DFT results

At the HSE06 hybrid DFT level, a (010)-oriented Ag2NiGaF8 surface (space group Cmmm) (d_slab = 7.4 Å) (remark: doubtful) shows an electron affinity (EA) of 7.77 eV.

According to MS-B86bl, a (010)-oriented film of Ta5Ru (around 14 Å thick, {110} surface in the parent cubic setting) has an E_vac − EF of 4.62 eV.

According to DFT-LDA, Zr4Co7Ge3Si3 (space group R3m) has a density of states within about 0.4 eV of the Fermi energy of 0.530 states/eV per atom.

According to CHGNet 0.3.0 (machine-learned potential), BaOsFeO6 (space group P312) has a mean atomic volume of 15.5 Å³/atom.

At the r2SCAN meta-GGA level, SrPd3Ga (space group P4/nmm) shows a mean atomic volume of 19.8 Å³/atom.

At the DFT (PBEsol) level, Sc5S6 (space group C2/m) shows a minimum optical phonon frequency ω_min at the Γ point (imaginary modes negative) of 152.4 cm-1.

When bulk BaH2TeO2F4 (Pmn21) is measured, the optical gap is 5.9 eV. According to r2SCAN+D3(BJ)-ATM, the (100) surface of BaH2TeO2F4 (space group Pmn21) (4.1 Å film) has a calculated minimum direct energy gap of 5.640 eV.

At the DFT (PBEsol) level, V_Pd⁰ (9-fold site) in GdPdIn (space group P31m) (cell size N_atoms = 27) shows an average outward movement of the atoms coordinating the defect site of 0.009 Å and a maximum host-atom displacement of 0.033 Å.

At the r2SCAN meta-GGA level, MgZn7SeTe7 (space group Pmm2) shows a mean atomic volume of 28.4 Å³/atom.

At the rev-vdW-DF2 level, Na_Li in K2LiAlP2 (space group Ibam) (substitution level 1/4) shows a calculated largest spacing between adjacent energy levels near the Fermi level of 1.755 eV and a calculated energy gap between occupied and unoccupied states of 1.755 eV.

According to DFT (PBEsol), Sn2PbGe2STe4 (space group P1) has a mean atomic volume of 28.9 Å³/atom.

Experimentally, undoped CdSiP2 (I-42d) has a band gap of 2.2 eV. At the DFT (PBEsol) level, B_Si in CdSiP2 (space group I-42d) (with 10% boron) shows a calculated largest spacing between adjacent energy levels near the Fermi level of 1.150 eV and a calculated energy gap between occupied and unoccupied states of 0.000 eV.